First-principles data

With optPBE-vdW, we obtain for VW$_{3}$Se$_{8}$ [Pmm2] a volume of 21.5 Å³ per atom.
Measurements on TaN (P-62m) find a volume of 11.34 Å³/atom (diffraction). With DFT (r2SCAN), we obtain for epsilon-TaN [P$\bar{6}$2m] a volume of 11.4 Å³ per atom.
With DFT (r2SCAN), we obtain for Pb$_{2}$SeS$_{3}$ [Pmc2$_{1}$] a volume of 24.7 Å³ per atom.
Experimentally, MoS2 (R3m) has a volume of 17.68 Å³/atom (diffraction). Calculations on MoS2 [R-3m] with HSE06+D3(BJ) yield a volume of 16.3 Å³ per atom.
Calculations on CoCuAs [F$\bar{4}$3m] with DFT (PBEsol) yield a volume of 13.6 Å³ per atom.
Calculations on Pd$_{2}$BiTe [P$\bar{6}$m2] with HISS yield a volume of 21.8 Å³ per atom.
Calculations on Sc3AlO [Pm-3m] (-1.5% biaxial strain in the (111) plane) with DFT (PBEsol) yield a volume of 16.0 Å³ per atom.
With AM05, we obtain for FeAg$_{2}$ZnO$_{4}$ [P2/m] (parallel spin configuration) a volume of 11.6 Å³ per atom.